Sc3TlIn2Te6 (C2/m) by WC (remark: doubtful: it includes the strain energy of another functional's geometry) -> ΔE$_{mix}$ vs. R$\bar{3}$m ScInTe$_{2}$ and R$\bar{3}$m ScTlTe$_{2}$ 0.831 meV per atom
Y$_{2}$Ru$_{2}$Zn (Immm, No. 71) by PBEsol -> frequency of the lowest Γ-point optical mode (negative values denote imaginary frequencies) 113.4 cm⁻¹
2H graphite (C), +1% axial strain in the [1$\bar{1}$00] direction by GFN1-xTB (tight binding) -> volume 9 Å3/atom [measured: unstrained C (P63/mmc): volume 8.82 Å³/atom (diffraction)]
BaCaBO$_{3}$F (P$\bar{6}$, No. 174) by r2SCAN (remark: without LO-TO splitting) -> maximum zone-center phonon frequency (no LO-TO splitting) 1254 cm⁻¹
TaNbCu3Ru3 (P4mm), on the lattice of TaNbCu3Al3 by PET-OMAD-S (machine-learned potential) -> frequency of the lowest Γ-point optical mode (negative values denote imaginary frequencies) 89.62 cm⁻¹
Al$_{2}$ZrO$_{5}$ (Cmcm, No. 63), biaxially strained by -0.5% in the (001) plane by r2SCAN -> theoretical E$_{g}$ (direct) 5.503 eV
TaNbAu (P4/nmm, No. 129) by PBEsol -> frequency of the lowest Γ-point optical mode (negative values denote imaginary frequencies) 75.86 cm⁻¹, phonon-induced electrical resistivity parallel to the basal plane at 300 K 20.20 uOhm cm, phonon-induced electrical resistivity in the c direction at 300 K 24.57 uOhm cm, total EPC strength λ 0.489, electronic mean free path ℓ at 300 K 5.965 nm
Ba4AsP11 (P1) by PBEsol -> low-frequency dielectric constant 18
AlSiP (R3m), +1.5% biaxial strain in the (11-20) plane by r2SCAN -> lattice parameter along the a axis 3.888 Å, cell length c 29.09 Å, density 2.277 g/cc, mean NN distance 2.354 Å, minimum first-shell coordination distance d$_{min}$ of Si 2.307 Å, maximum first-shell Si–neighbour separation r$_{max}$ 2.519 Å
cinnabar (HgS) (P3221) by rev-vdW-DF2 (remark: without LO-TO splitting) -> maximum zone-center phonon frequency (no LO-TO splitting) 315 cm⁻¹ [measured: highest zone-centre phonon 342 cm⁻¹ (Raman and infrared spectroscopy)]
SrRuP (P4/nmm, No. 129), biaxially strained by -2.4% in the (001) plane, cell otherwise fixed by SevenNet-0 (machine-learned potential) -> strain energy E$_{s}$ 18.04 meV per atom, mean biaxial stress (tension positive) -5.137 GPa
MgLaNO (P4/mmm, No. 123) by MACE-MPA-0 (machine-learned potential) -> E$_{f}$ -1.8 eV per atom
SrCuSF (P4/nmm) by PET-MAD-S 1.6 (machine-learned potential) -> volume 17 Å3/atom [measured: volume 16.94 Å³/atom (diffraction)]
Nb6BiSb (Pm-3) by MS1 -> N(E) within ~0.4 eV of E$_{F}$ 0.640 states/eV per atom, ΔE$_{mix}$ vs. Pm$\bar{3}$n Nb$_{3}$Sb and Pm$\bar{3}$n Nb$_{3}$Bi 2.750 meV per atom
SrMg$_{4}$Sc (F$\bar{4}$3m, No. 216) by BEEF-vdW -> E$_{f}$ 0.0 eV per atom
IrRhP2S2 (P21) by WC (remark: doubtful: it includes the strain energy of another functional's geometry) -> ΔE$_{mix}$ vs. P213 IrPS and P213 RhPS -0.525 meV per atom